Calculated properties

Zn2SnGeN4 (#7)
functional: HSE06
computed band-gap energy: 2.18 eV

Cs2ZrO3 (#63)
functional: r2SCAN
rigidity modulus: 20 GPa
E: 52 GPa

HfNi12Ga3(114) (#123)
functional: r2SCAN
surface energy per unit area: 1.99 J m⁻²

Sr3Ga3Ge2NbO14 (#150)
functional: r2SCAN
εs: 14.9

LuPt2Ge (#62)
functional: r2SCAN
compression modulus: 155 GPa

InIrO4 (Cmmm)
functional: r2SCAN
ρ_calc: 8.64 g/cm^3
formation energy ΔEcp relative to the most competing phases: 29 meV/atom
cohesive energy: 4.70 eV per atom

La5C2I9 (#2)
functional: HSE06
computed lowest direct bandgap: 2.06 eV

ZnMoTeO6 (#18), scheme: MBD-FI, parts: layers
functional: HSE06+MBD-FI (on r2SCAN+rVV10's structures)
exfoliation energy E_exf from HSE06 with the MBD-FI dispersion correction: 24.5 meV Å⁻²

Sc2Mo3Si4 (#62)
functional: r2SCAN
rigidity modulus: 110 GPa
E: 274 GPa

Li2CdSiO4 (#62)
functional: r2SCAN
ρ_calc: 4.11 g/cm^3
formation energy ΔEcp relative to the most competing phases: -26 meV/atom
cohesive energy: 4.92 eV per atom

NiSi64 (R-3m), Li on Ni's site
functional: the study of a defect (r2SCAN, against HSE06's band edges)
E_f(defect) at EF = (EV + EC)/2 for the most favorable chemical potentials: -0.91 eV

ZnIn2SnO6 (#146)
functional: r2SCAN for the defects, against the other code's G0W0 band edges
p-type limit of EF − EV(G0W0): 2.81 eV
depth of the n-type pinning level below the G₀W₀ quasiparticle CBM: -0.85 eV

chalcopyrite BeGeP2
functional: evGW0
computed band-gap energy: 1.89 eV

GdV2O4 (#62)
functional: r2SCAN+rVV10
E_form: -2.99 eV per atom

Ni2Te (P4/nmm), (102) surface, no spin
functional: r2SCAN+rVV10
surface energy per unit area: 0.55 J m⁻²

A15 Mo3Ir
functional: r2SCAN
rigidity modulus: 118 GPa
E: 313 GPa

Ti4In3 (P63/m)
functional: r2SCAN
compression modulus: 94 GPa

Zn8ZrTi7N16 (P1)
functional: r2SCANh
computed Eg (with SOC): 3.42 eV
ρ_calc: 5.03 g/cm^3
formation energy ΔEcp relative to the most competing phases: 11 meV/atom

monoclinic HfO2 (P21/c), interstitial Fe
functional: r2SCAN, against HSE06's band edges
donor ionisation energy (EC − ED): 1.43 eV
acceptor ionization energy ΔEA from the valence band edge: 4.65 eV
depth of the defect's deepest level from the nearer band edge: 2.45 eV

MgIn2SnAs4 (#121), lead dopant on a magnesium site (PbMg)
functional: the study of a defect (r2SCAN+rVV10, against HSE06's band edges)
E_f(defect) at EF = (EV + EC)/2 for the most favorable chemical potentials: 0.62 eV

Ti6GaGe(0001) (#187)
functional: RPBE
ΔE_ads of undissociated H2O at the RPBE level: -0.48 eV

Cu2CdSiSeS3 (Cm)
functional: r2SCAN+rVV10
compression modulus: 81 GPa

Sb2Se2S (R-3m), Pb on Sb's site
functional: the study of a defect (r2SCAN+rVV10, against HSE06's band edges)
E_f(defect) at EF = (EV + EC)/2 for the most favorable chemical potentials: -0.10 eV

LiPt3B (#189)
functional: r2SCAN
mean atomic volume: 13.8 Å^3/atom
experimental value: volume = 13.63 Å³/atom (diffraction)

eta6-Cu5Sn4
functional: r2SCAN+rVV10
rigidity modulus: 46 GPa
E: 119 GPa

Cr8Rh (I4/mmm), neutral Cr vacancy, Cr-rich
functional: r2SCAN
formation enthalpy: 1.89 eV

In4SeS5 (#74)
functional: r2SCAN
rigidity modulus: 23 GPa
E: 60 GPa

Y2Co15Ga2(0001) (#166)
functional: r2SCAN
surface energy per unit area: 1.97 J m⁻²

CsAuSnS3 (#124)
functional: r2SCAN+rVV10
E_form: -0.74 eV per atom

K2Ti2O5(110) (#12)
functional: r2SCAN
surface energy per unit area: 0.58 J m⁻²

ScCuSi (P-62m)
functional: r2SCAN
rigidity modulus: 84 GPa
E: 204 GPa

Ta2As4O15 (P21), (100) surface
functional: r2SCAN
surface energy per unit area: 0.71 J m⁻²